DFT results

| compound | space group | case | theory | computed energy gap [eV] | lab value |
|---|---|---|---|---|---|
| As4 Ba3 Cd2 | C2/m, No. 12 | -0.5% biaxial strain in the (100) plane | PBE+D3(BJ) | 0.00 | - |
| ordered PbHf<sub>0.5</sub>Ti<sub>0.5</sub>O<sub>3</sub> | P4/mmm, No. 123 | - | LAK | 2.19 | - |
| K6NbSbSe8 | R3 | - | HSE06@PBE | 2.40 | - |
| α-KHF<sub>2</sub> | - | +0.75% uniaxial strain along [110] | DFT (r2SCAN) | 7.94 | - |
| Ca1 O4 Sn2 Zn1 | P4mm, No. 99 | at 2 GPa | rVV10 | 1.46 | - |
| Bi1 Ge1 In1 Te4 | - | sheet | HSE06@PBE | 0.77 | - |
| O1 P2 Si2 | Cmc2<sub>1</sub>, No. 36 | -2% biaxial strain in the (001) plane | hybrid DFT (HSE06) | 2.07 | - |
| ordered BaZr<sub>0.5</sub>Ti<sub>0.5</sub>O<sub>3</sub> | Fm-3m, No. 225 | at 5 GPa | DFT (PBE) | 2.46 | BaZr0.5Ti0.5O3 (alloy, Pm-3m) at ambient pressure: band gap = 3.3 eV (diffuse reflectance) |